PBEsol gives the point defect V_Ca⁰ (site 1 of 4) in Ca6 Pt1 Rh1 (#38) (24-atom supercell, referenced to the pure elements) a defect formation energy of 2.0 eV. optPBE-vdW predicts that the point defect S_Sb (site 6 of 7) in Al6 As1 In2 Sb7 (#156) (1 of 28 replaced) (remark: doubtful: the moment doesn't fit the electron count, so bands are partly filled on this k-mesh) has a net spin moment of the cell of 0.556 μB and a largest spin moment on one atom of 0.037 μB. HSE06 gives the point defect Gd_V in scheelite-type LuVO4 (1 of 4 replaced) (remark: doubtful) a calculated widest gap near the Fermi level of 2.207 eV. Experimentally, undoped LuVO4 (I41/amd) has a band gap of 3.76 eV (optical absorption). HSE06 gives Co1 Ni1 Ru1 (#107) (remark: doubtful: the run may have ended in a false, metastable or unconverged electronic or spin state) a density of states within about 0.4 eV of the Fermi level of 0.405 states/eV per atom, a spin polarisation near the Fermi level of -19.64 % and a largest spin moment on one atom of 2.146 μB. HSE06 predicts that the point defect Sb_Hg (site 1 of 3) in Cd3 Hg3 Mg1 S7 (#1) (1 of 6 replaced) has a substitution energy of 2.0 eV. MACE-MPA-0 (machine-learned potential) predicts that MgCu2SiS2Se2 (Fmm2) has a shear modulus (Hill average) of 22.65 GPa, a Young's modulus (Hill average) of 60.76 GPa, a Poisson's ratio (Hill average) of 0.342, a longitudinal speed of sound in a polycrystal of 4.837 km/s, a transverse speed of sound in a polycrystal of 2.373 km/s and an elastic Debye temperature of 288.9 K. HSE06 predicts that Pd4 Ru1 Ti3 (#123) (remark: doubtful: it includes the strain energy of another functional's geometry) has an energy of formation of -0.8 eV per atom. HSE06 gives the point defect Ag_Pd in Al2 Pd1 Pt1 Zr2 (#187) (1 of 6 replaced) (remark: doubtful) a substitution energy of 1.5 eV.